Simulation summary

K2AuH (R-3m, #166) by WC -> volume 27.9 Å³/atom
RuRh2Pt (P4/mmm, #123) by SCAN -> energy of formation -0.06 eV/atom
Ba5Bi2OS (P4/mmm, #123) by MACE-MPA-0 (machine-learned potential) -> volume 38.5 Å³/atom
HfS2 (C2/m, #12) by PET-OMat-S+D3(BJ) (machine-learned potential) -> volume 21.5 Å³/atom
CsF2 (I4/mmm, #139), [110], [001] shear strain component = +1.8% by DFT (PBEsol) -> density of states within about 0.2 eV of the Fermi level 0.460 states/eV per atom, mean Fermi velocity 4.979 10⁵ m/s, energy relative to the unstrained cell 0.201 meV/atom, shear stress 0.180 GPa
Hf2OSe (R3m, #160) by optB88-vdW -> volume 15.5 Å³/atom
Bi2LuO4F (C2/m, #12) by HSE06 hybrid DFT -> calculated smallest direct gap 3.953 eV
CdBi3N (Pm-3m) by HISS -> calculated band gap 0.00 eV
Sn3Ge3C2 (R3m, #160) by HSE06 hybrid DFT -> calculated band gap 0.00 eV
LiCdAlTe3 (Cm, #8) by GAM -> energy of formation -0.33 eV/atom
Cu3N (Pm-3m), +3% uniaxial strain along [111] by r²SCAN+rVV10 -> volume 13.5 Å³/atom; vs observed: unstrained Cu3N (Pm-3m): volume 13.87 Å³/atom (diffraction)
HfS3 (P21/m, #11), under uniaxial strain of +3% in the [100] direction by rVV10 -> calculated smallest direct gap 1.190 eV; vs observed: HfS3 (monoclinic ZrSe3-type, P21/m): smallest direct gap 2.3 eV (nanostructure, UV-vis-NIR absorption)